When Cs$_{3}$TaTe$_{4}$ (space group Pnma) (temperature: 300) is calculated with r2SCAN+rVV10, the lattice thermal conductivity along c at 300 K by the Boltzmann equation in r2SCAN is 0.17 W/(m K).
When GeIrS2 (space group P21/c) is calculated with r2SCANh, the calculated least direct gap is 1.03 eV, the calculated band gap with spin-orbit coupling is 0.74 eV, the density is 7.59 g/cm³ and the energy above competing phases is 69 meV/atom.
We ran r2SCAN on a (21$\bar{3}$1)-oriented surface of Mg$_{3}$Zn(O$_{2}$)$_{4}$ (space group R$\bar{3}$) and found that its surface energy is 1.43 J/m².
We ran r2SCAN+rVV10 on Cs$_{2}$NaPt$_{3}$RhTe$_{6}$ (space group R$\bar{3}$m) and found that its density is 7.34 g/cm³, its energy above competing phases is -9 meV/atom and its cohesive energy is 3.96 eV/atom.
We ran r2SCAN+rVV10 on OsGaAs (space group C2/m) and found that its bulk modulus is 174 GPa.
We ran r2SCAN+U on BiFeO3 (space group P4mm) and found that its largest atomic moment is 3.73 μB, its magnetisation is 0.00 T and its lead of parallel spins over the best other order is -139 meV per magnetic atom. Measurements on BiFeO3 (R3c) find an ordered moment of 3.8 μB (for Fe, approximate) and a saturation magnetisation of 0.01488 T (film, 298 K, weak ferromagnetism, maximum field 2387 kA/m).
When NbVTe2Cl6O2F8 (space group Cm) is calculated with r2SCAN+rVV10, the density is 3.49 g/cm³, the energy above competing phases is 34 meV/atom and the cohesive energy is 3.96 eV/atom.
When Mn$_{2}$CoPd (space group Fm$\bar{3}$m) is calculated with r2SCAN, the bulk modulus is 153 GPa.
When MoO$_{3}$ (space group C2) is calculated with rev-vdW-DF2, the net moment is 0.00 μB per atom.
We ran r2SCAN on orthorhombic-I ZrO$_{2}$ and found that its shear modulus is 95 GPa and its Young's modulus is 247 GPa. In the lab, ZrO2 (baddeleyite, P21/c) shows a shear modulus of 97 GPa. In the lab, ZrO2 (phase not stated) shows a Young's modulus of 205 GPa (298 K).
We ran r2SCAN, for the best-conducting or the mean polarisation on NaLi7Cu4Pb2Sn2 (space group P-42m) and found that its energy of the lowest plasmon for the best-conducting or the mean polarisation is 2.13 eV.
We ran HSE06 on TlBiS$_{4}$ (space group Pcca) and found that its calculated least direct gap is 1.51 eV.
When CaCo$_{4}$ (space group I4/mmm) is calculated with r2SCAN, the energy of formation is 0.17 eV per atom.
When Ag$_{3}$Au$_{3}$Ge$_{10}$P$_{12}$ (space group C2) is calculated with r2SCAN+rVV10, the net moment is 0.00 μB per atom.
We ran HSE06 on Ca$_{3}$Ta$_{2}$Nb$_{2}$O$_{8}$F$_{2}$ (space group P2$_{1}$/m) and found that its calculated least direct gap is 2.11 eV.
We ran r2SCAN+U on CuCrO$_{4}$ (space group Cmcm) and found that its net moment is 0.00 μB per atom.
When Mg3B4O (space group P-3m1) is calculated with r2SCAN, the volume is 9.5 Å³ per atom.
We ran r2SCAN on MnNiSi$_{4}$ (space group P4/mmm) (remark: the magnetic order is undecided) and found that its largest atomic moment is 1.69 μB, its magnetisation is 0.00 T, its size of the spin polarisation at Fermi level is 0.00 % and its lead of parallel spins over the best other order is -1.2 meV per magnetic atom.
When Ba$_{2}$SrMoO$_{6}$ (space group P2$_{1}$/c) is calculated with r2SCAN+U, the volume is 15.8 Å³ per atom.
We ran r2SCAN+rVV10 on NdTh (space group R$\bar{3}$m) and found that its volume is 33.2 Å³ per atom.
We ran HSE06 on Tl2Pt3Sb2O12 (space group C2/m) and found that its calculated band gap is 1.44 eV.
When SnTa$_{2}$O$_{6}$ (space group R3m) is calculated with r2SCAN, the volume is 13.6 Å³ per atom. As measured, SnTa2O6 (Cc) has a volume of 12.85 Å³/atom (diffraction).
When a (01$\bar{1}$8)-oriented surface of NF$_{3}$ (space group R3c) is calculated with r2SCAN+rVV10, the surface energy is 0.07 J/m².
We ran Boltzmann equation in PET-MAD, on a structure that the potential relaxed and DFT didn't on LiZn2GaO4 (space group Pmn21) (temperature: 300) and found that its share of the lattice thermal conductivity that is tunnelling between modes at 300 K by the Boltzmann equation in a learned potential is 0.95 %, its share of the heat-carrying phonons' scattering that is by four-phonon collisions at 300 K by the Boltzmann equation in a learned potential is 6.7 %, its free path beyond which half of the heat is carried at 300 K by the Boltzmann equation in a learned potential is 120.8 nm, its lattice thermal conductivity along a at 300 K by the Boltzmann equation in a learned potential is 19.34 W/(m K), its lattice thermal conductivity along b at 300 K by the Boltzmann equation in a learned potential is 19.91 W/(m K) and its lattice thermal conductivity along c at 300 K by the Boltzmann equation in a learned potential is 19.87 W/(m K).